## Mg$_2$NbPd$_3$ (P4/mmm)
HSE results
remark: without LO-TO splitting
highest optical phonon frequency at Γ: 294 cm⁻¹

## Ga3AlSb2P2 (Cmm2)
GGA-PBEsol results
remark: without LO-TO splitting
highest optical phonon frequency at Γ: 388 cm⁻¹

## Pb4Se2STe (Pm)
GGA-PBEsol results
remark: without LO-TO splitting
highest optical phonon frequency at Γ: 169 cm⁻¹

## In$_3$Al$_2$As$_5$ (R3m), P = 3 GPa
SevenNet-l3i5+D3(BJ) (machine-learned potential) results
remark: without LO-TO splitting
highest optical phonon frequency at Γ: 361 cm⁻¹

## barium monoxide (P4$_2$/mnm)
r²SCAN results
remark: without LO-TO splitting
highest optical phonon frequency at Γ: 383 cm⁻¹
measured: BaO (Fm-3m): highest zone-centre phonon = 146 cm⁻¹ (infrared TO mode)

## BePbSSe (R3m)
GGA-PBEsol results
remark: without LO-TO splitting
highest optical phonon frequency at Γ: 578 cm⁻¹

## MgCd2Zn3Se6 (P3m1), on the lattice of MgCd2Zn3S6
r²SCAN results
remark: without LO-TO splitting
highest optical phonon frequency at Γ: 383 cm⁻¹

## aluminium monosulfide (Fmm2)
DFT-LDA results
remark: without LO-TO splitting
highest optical phonon frequency at Γ: 507 cm⁻¹